Q: What does GGA-PBEsol give for W3Ta8Mo (space group Immm) (at 8 GPa)?
A: The computed band gap is 0.00 eV.

Experimentally, Si0.5Ge0.5 (diamond-type random alloy, Fd-3m) has a highest zone-centre phonon of 490 cm⁻¹ (film, 300 K, Raman scattering).
Q: What does GGA-PBEsol give for SiGe (space group Imm2) (-2.4% biaxial strain in the (001) plane) (remark: without LO-TO splitting)?
A: The highest optical phonon frequency at Γ is 480 cm-1.

In experiments on Mg3BN3 (P63/mmc) at ambient pressure, the volume is 12.46 Å³/atom (diffraction).
Task: estimate the r2SCAN meta-GGA result for Mg$_3$BN$_3$ (magnesium boron nitride) (space group #123) (under an applied pressure of 15 GPa).
Answer: volume per atom 9.6 Å3/atom

Q: What does PET-OMat-S (machine-learned potential) give for Al$_2$B$_3$N$_5$ (space group #160) (under an applied pressure of 5 GPa)?
A: The isotropic average of the lattice thermal conductivity tensor at 300 K is 91.48 W/(m K), the κ$_{lat}$ ⊥ c at 300 K is 109.1 W/(m K) and the isotopically pure lattice thermal conductivity κ$_{pure}$ at 300 K, averaged over x, y and z is 95.76 W/(m K).

Task: estimate the HISS result for Os$_3$As$_2$ (space group #164) (+1.5% shear, axes [0001] and [11-20]).
Answer: DOS within ~0.2 eV of E$_F$ 0.386 states/eV per atom, energy relative to the unstrained structure 1.069 meV atom⁻¹ and σ$_{shear}$ 1.891 GPa

Task: estimate the GGA-PBEsol result for Rb$_3$TaTeSePo$_2$ (space group #8).
Answer: computed band gap 1.25 eV

Q: What does rVV10 give for Cu$_2$TeF$_6$ (space group #148) (remark: doubtful: the gap is so narrow that the bands may be inverted)?
A: The orientationally averaged effective hole mass (harmonic average) is 7.360 mₑ.

Task: estimate the DFT-LDA result for Br$_4$ICl$_3$ (space group #44) (remark: doubtful).
Answer: orientationally averaged effective hole mass (harmonic average) 1.401 mₑ

Task: estimate the SevenNet-l3i5 (machine-learned potential) result for Ag4SiGeSe2S4 (space group Cm).
Answer: modulus of rigidity (Hill average) 11.98 GPa, Hill Young's modulus E$_H$ 33.17 GPa, max. Γ phonon freq. (computed cell) 514.9 cm-1, Ag$_4$SiGeSe$_6$–Ag$_4$SiGeS$_6$ mixing energy (Cm endmembers as reference) -8.423 meV atom⁻¹, ν$_H$ 0.384 and longitudinal sound velocity v$_l$ (polycrystalline) 3.666 km/s

Task: estimate the HSE12 result for WVS2Te2 (space group P3m1, no. 156).
Answer: maximum local spin moment 1.272 μ_B

Task: estimate the HSE06 hybrid DFT result for Ti$_3$VCN (space group #44) (remark: doubtful: it includes the strain energy of another functional's geometry).
Answer: E$_f$ -0.99 eV per atom

Task: estimate the PET-MAD-S 1.6 (machine-learned potential) result for RbYIn2I6 (space group R3).
Answer: lowest zone-center optical phonon frequency (negative if imaginary) 24.17 cm-1

Q: What does HSE06 hybrid DFT give for Zr5NbAu2 (space group P-4m2)?
A: The second-order elastic constant C$_{33}$ is 276.7 GPa, the second-order elastic constant C$_{44}$ is 61.37 GPa, the ν$_H$ is 0.273, the longitudinal sound velocity v$_l$ (polycrystalline) is 4.914 km/s, the polycrystalline transverse sound velocity is 2.748 km/s and the elastic-constant Debye temperature T$_D$ is 334.4 K.

Q: What does GGA-PBEsol give for LiVTe2 (space group P63/mmc) (remark: doubtful)?
A: The average high-frequency dielectric constant is 20.21 and the mean long-wavelength refractive index is 4.496.

Task: estimate the optB86b-vdW result for K$_2$ScSbTe$_4$ (space group #10).
Answer: E$_f$ -0.92 eV per atom

Task: estimate the DD-RSH-CAM result for KICl$_2$ (potassium dichloroiodate) (space group #15).
Answer: computed band gap 5.23 eV

Task: estimate the GGA-PBEsol result for Sr4SnTe5 (space group R-3m) (remark: without LO-TO splitting).
Answer: highest optical phonon frequency at Γ 160 cm-1

Task: estimate the GGA-PBEsol result for ordered InAs$_{0.5}$Sb$_{0.5}$ (space group #156).
Answer: ρ 5.637 g cm⁻³, average nearest-neighbor distance 2.688 angstrom, a-axis length 4.450 angstrom, length of lattice vector c 7.324 angstrom and ⟨d$_{NN}$⟩ (In site, 4-fold coordination) 2.734 angstrom

Task: estimate the GGA-PBEsol result for PtZn$_3$ (space group #187).
Answer: DOS within ~0.2 eV of E$_F$ 0.366 states/eV per atom, average band velocity magnitude at E$_F$ 7.537 10⁵ m/s, modulus of rigidity (Hill average) 44.98 GPa, Hill Young's modulus E$_H$ 120.8 GPa, second-order elastic constant C$_{11}$ 179.8 GPa and second-order elastic constant C$_{12}$ 94.56 GPa

Task: estimate the r2SCAN meta-GGA result for BaSrTlTaO6 (space group F-43m).
Answer: electron effective mass m* 0.36 mₑ

Q: What does MACE-MPA-0 (machine-learned potential) give for Ti$_4$GaGe (space group #123)?
A: The volume per atom is 16.1 Å3/atom.

When CsBr (CsCl structure, Pm-3m) is measured, the bulk modulus is 15.93 GPa (298 K, from single-crystal elastic constants).
Task: estimate the GGA-PBEsol result for rock salt cesium bromide (space group #225).
Answer: bulk modulus K 13 GPa

Task: estimate the r2SCAN meta-GGA result for BaPbBO$_3$Br (space group #143) (+1.2% (0001) biaxial strain).
Answer: energy relative to the unstrained structure 1.666 meV atom⁻¹ and average of the two in-plane principal stresses (tension taken as positive) 0.959 GPa

Q: What does r2SCAN meta-GGA give for Ta6C5 (space group C2/m)?
A: The E$_f$ is -0.76 eV per atom.

Q: What does LDA (VWN) give for B2 RhAl (space group Pm-3m)?
A: The DOS within ~0.2 eV of E$_F$ is 0.309 states/eV per atom and the average band velocity magnitude at E$_F$ is 5.261 10⁵ m/s.

Task: estimate the HSE06 hybrid DFT result for LiZn$_2$GaO$_4$ (space group #121).
Answer: computed band gap 3.56 eV

When CdTe (cubic, F-43m) is measured, the band gap is 1.44 eV (direct).
Task: estimate the GGA-PBEsol result for cinnabar-type cadmium telluride (space group #152) (remark: doubtful: the gap is so narrow that the bands may be crossed or inverted).
Answer: computed lowest direct band-gap energy E$_{dir}$ 0.176 eV

Task: estimate the GGA-PBEsol result for AgIn (space group #194).
Answer: volume per atom 22.1 Å3/atom

Q: What does AM05 give for CdHg3STe3 (space group Amm2) (+1.6% biaxial strain in the (001) plane)?
A: The energy relative to the unstrained structure is 1.881 meV atom⁻¹ and the average of the two in-plane principal stresses (tension taken as positive) is 0.556 GPa.

Task: estimate the HSE06 hybrid DFT result for Sc$_3$Sb$_2$Se (space group #71) (-1.2% uniaxial strain parallel to [100]).
Answer: computed band gap 0.00 eV

Task: estimate the GGA-PBEsol result for YScAsTe (space group #160).
Answer: lowest zone-center optical phonon frequency (negative if imaginary) 117.5 cm-1, phonon-limited in-plane resistivity ρ$_{ab}$ at 300 K 25.06 uOhm cm, phonon resistivity ρ$_{ph}$ parallel to c at T = 300 K 127.7 uOhm cm, dimensionless electron–phonon coupling λ$_{el}$-ph 0.239 and average distance an electron travels between collisions at 300 K 6.483 nm

Q: What does GGA-PBEsol give for ZrWTiN2 (space group Cc)?
A: The elastic-constant Debye temperature T$_D$ is 549.5 K.